compound & symmetry & case & method & remark & result & experiment \\
\hline
KLiSe (potassium lithium selenide) & No. 129 & - & GW (G0W0 from PBE) & - & calculated lowest direct bandgap 4.272 eV & - \\
SrMg$_2$N$_2$ (strontium magnesium nitride) & No. 164 & ε$_{biax}$ = -0.8% in the (0001) plane & DFT (PBE) & doubtful: the cell isn't fully relaxed & hole effective mass (harmonic mean over directions) 0.459 m_0; half-trace of the in-plane stress tensor (compression negative) -1.646 GPa & - \\
NbTa$_2$VC$_4$ (niobium tantalum vanadium carbide) & No. 123 & - & r2SCAN meta-GGA & - & DOS near E$_F$ (about ±0.2 eV) 0.440 states/eV per atom & - \\
Sr$_4$Se$_3$O & No. 221 & - & DFT (PBEsol) & - & G$_H$ 32.64 GPa; aggregate Young's modulus Y (VRH) 80.34 GPa; frequency of the highest optical mode at Γ in the computed cell 184.4 1/cm; Poisson's ratio ν$_H$ in the Hill approximation 0.231; longitudinal sound velocity v$_l$ (polycrystalline) 4.507 km s⁻¹; polycrystalline transverse sound velocity 2.667 km s⁻¹ & - \\
ordered Na$_{0.5}$Li$_{1.5}$S & No. 224 & - & DFT (PBEsol) & - & density ρ 1.710 g/cm³; average nearest-neighbor distance ⟨d$_{NN}$⟩ 2.572 Å; lattice parameter a 5.941 Å; average distance between Li and its 4 nearest neighbours 2.572 Å; average distance between Na and its 4 nearest neighbours 2.572 Å & - \\
cubic GaAs & - & [001] axis strained uniaxially by -1.5% & DFT (PBEsol) & - & mean atomic volume 22.9 Å3/atom & unstrained GaAs (F-43m): volume = 22.59 Å³/atom (diffraction) \\
L12 ScAl$_3$ & No. 221 & - & DFT (PBEsol) & - & Poisson's ratio ν$_H$ in the Hill approximation 0.183; longitudinal sound velocity v$_l$ (polycrystalline) 7.816 km s⁻¹; polycrystalline transverse sound velocity 4.867 km s⁻¹; θ$_D$ from elastic constants 623.0 K & Poisson's ratio = 0.201 \\
AuAg2In & P-3m1 & - & DFT (PBE) & - & formation energy per atom 0.02 eV per atom & - \\
half-Heusler TiPdGe & - & - & PET-OMat-S (machine-learned potential) & - & longitudinal sound velocity v$_l$ (polycrystalline) 5.414 km s⁻¹; polycrystalline transverse sound velocity 2.788 km s⁻¹; θ$_D$ from elastic constants 357.1 K & - \\
Mg$_2$AgPdSb$_2$ (magnesium silver palladium antimonide) & No. 115 & - & PET-OMAD-S (machine-learned potential) & - & polycrystalline transverse sound velocity 1.988 km s⁻¹; θ$_D$ from elastic constants 238.8 K & - \\
Y2ScInN4 & R-3m & - & PET-OMat-S (machine-learned potential) & - & mean atomic volume 13.5 Å3/atom & - \\
L11 PtCu & R-3m & +3% uniaxial strain along [0001] & EAM (force field) & without LO-TO splitting & highest optical phonon frequency at Γ 225 1/cm & - \\
Pb & Fm-3m & - & DFT (PBEsol) & - & mean atomic volume 30.1 Å3/atom & volume = 30.33 Å³/atom (diffraction) \\
nickeline (NiAs) & No. 194 & ε$_{biax}$ = -1% in the (0001) plane & DFT-LDA & - & calculated band gap 0.00 eV & unstrained NiAs (niccolite, P63/mmc): band gap = 0 eV (metallic, no gap) \\
CuAu-ordered GaP$_{0.5}$As$_{0.5}$ & - & - & DFT (PBEsol) & - & elastic constant C$_{33}$ 122.4 GPa; elastic constant C$_{44}$ 60.49 GPa; Poisson's ratio ν$_H$ in the Hill approximation 0.245; theoretical Vickers hardness (H$_v$, empirical model) 7.224 GPa; longitudinal sound velocity v$_l$ (polycrystalline) 5.449 km s⁻¹; polycrystalline transverse sound velocity 3.166 km s⁻¹ & - \\
hexagonal TaB$_2$ & - & ε$_{biax}$ = -3% in the (11$\bar{2}$0) plane & DFT-LDA & - & DOS near E$_F$ (about ±0.2 eV) 0.295 states/eV per atom; avg. Fermi velocity v$_F$ 9.301 10⁵ m/s; polarization-averaged intraband plasma energy 9.328 eV; direction-averaged ρλ 5.846 10⁻¹⁶ Ω m² & - \\
InAl2PAs2 & I-4m2 & - & GFN1-xTB (tight binding) & - & K$_0$ 65 GPa & - \\
ordered Cd$_{0.25}$Zn$_{0.75}$S & No. 8 & - & WC & - & mean atomic volume 20.9 Å3/atom & - \\
tetragonal Pt$_2$Si & - & applied [100]–[001] shear of +1.12% & DFT (PBEsol) & - & wavenumber of the lowest-lying optical phonon at the Brillouin zone centre (negative if imaginary) 137.4 1/cm; electron-phonon coupling strength λ 0.264; conduction-electron mean free path at 300 K 36.10 nm & - \\
fcc Cu & - & - & DFT (PBEsol) & - & DOS near E$_F$ (about ±0.4 eV) 0.326 states/eV per atom; G$_H$ 59.13 GPa; aggregate Young's modulus Y (VRH) 158.5 GPa; elastic constant C$_{11}$ 206.0 GPa; elastic constant C$_{12}$ 145.6 GPa; elastic constant C$_{44}$ 92.50 GPa & shear modulus = 48 GPa (bulk), Young's modulus = 125 GPa (fcc), C11 = 168 GPa (single crystal, 300 K), C12 = 122.5 GPa (fcc, single crystal, listed beside 0 K calculations), C44 = 75 GPa (cubic, single crystal, 298 K) \\
NbWC (niobium tungsten carbide) & No. 129 & - & DFT (PBEsol) & - & mean atomic volume 12.9 Å3/atom & - \\
C15 LaNi$_2$ & No. 227 & - & DFT (PBEsol) & - & DOS near E$_F$ (about ±0.2 eV) 0.587 states/eV per atom; G$_H$ 35.06 GPa; aggregate Young's modulus Y (VRH) 95.61 GPa; elastic constant C$_{11}$ 154.9 GPa; elastic constant C$_{12}$ 97.42 GPa; elastic constant C$_{44}$ 40.03 GPa & - \\
face-centered cubic Ag & - & applied [001]–[110] shear of +4.5% & r2SCAN meta-GGA & doubtful & strain-induced change in total energy 2.308 meV atom⁻¹ & - \\
NaCl-type LiBr & - & - & DFT (PBEsol) & - & G$_H$ 19.06 GPa; aggregate Young's modulus Y (VRH) 46.86 GPa; elastic constant C$_{11}$ 52.75 GPa; elastic constant C$_{12}$ 16.97 GPa; elastic constant C$_{44}$ 19.88 GPa & shear modulus = 14.7 GPa (rock salt, 300 K, Hill average of single-crystal elastic constants, ultrasonic pulse), Young's modulus = 37.67 GPa (NaCl structure, polycrystal, 298 K, Voigt-Reuss-Hill average of single-crystal constants, from single-crystal elastic constants), C11 = 39.4 GPa (rocksalt), C12 = 18.7 GPa (300 K), C44 = 19.3 GPa (295 K) \\
half-Heusler ScPdSb & - & - & DFT (PBEsol) & - & K$_0$ 112 GPa & - \\
ordered Sc$_{0.5}$Al$_{0.5}$N & No. 156 & ε$_{biax}$ = +2.4% in the (0001) plane & GW (G0W0 from PBE) & - & calculated lowest direct bandgap 3.820 eV & - \\
rock-salt SrTe & No. 225 & - & DFT (PBEsol) & - & lattice parameter a 6.606 Å; density ρ 4.958 g/cm³; average nearest-neighbor distance ⟨d$_{NN}$⟩ 3.303 Å; shortest Sr–neighbor distance in the first coordination shell 3.303 Å; longest Sr bond length in the first coordination shell 3.303 Å & a = 6.65 Å (rock salt), density = 4.83 g/cm³ (rock-salt) \\
Sc4AgRh3 & Im-3m & - & DFT (PBEsol) & - & mean atomic volume 16.9 Å3/atom & - \\
rutile MgF2 & P42/mnm & - & DFT (PBEsol) & without LO-TO splitting & highest optical phonon frequency at Γ 505 1/cm & highest zone-centre phonon = 515 cm⁻¹ (polarized Raman scattering at room temperature) \\
zinc-blende CdTe & No. 216 & pressure: 6 GPa & DFT (PBEsol) & doubtful & mean clamped-ion dielectric constant 8.776; n$_∞$ (orientational average) 2.962 & CdTe (F-43m) at ambient pressure: refractive index = 2.75 (at 1400 nm); CdTe (zincblende, F-43m) at ambient pressure: electronic permittivity = 7.2 (300 K) \\
L12 NbRh$_3$ & - & - & DFT (PBEsol) & - & formation energy per atom -0.55 eV per atom & - \\
RbBr (rubidium bromide) & No. 225 & cell parameters taken from KBr & DFT (PBEsol) & without LO-TO splitting & highest optical phonon frequency at Γ 118 1/cm & RbBr (Fm-3m): highest zone-centre phonon = 88 cm⁻¹ (film, far-infrared transmission) \\